- rhombohedral MgCN2 (R-3m), -1% [0001] uniaxial strain: GW (G₀W₀@PBE) calculated lowest direct bandgap 6.502 eV
- Ge3SnC6 (R3m): GFN1-xTB (tight binding) N(E) within ~0.2 eV of EF 0.130 states/eV per atom
- tetragonal ZrPt2Mg (P4_2/mmc): HSE06 heat of formation -1.0 eV per atom
- C40 CrSi2 (P6222), +1% uniaxial strain along [11-20]: PET-MAD-S 1.6 (machine-learned potential) V/N 12 A^3/atom; vs experimental value: unstrained CrSi2 (P6422): volume = 12.02 Å³/atom (diffraction)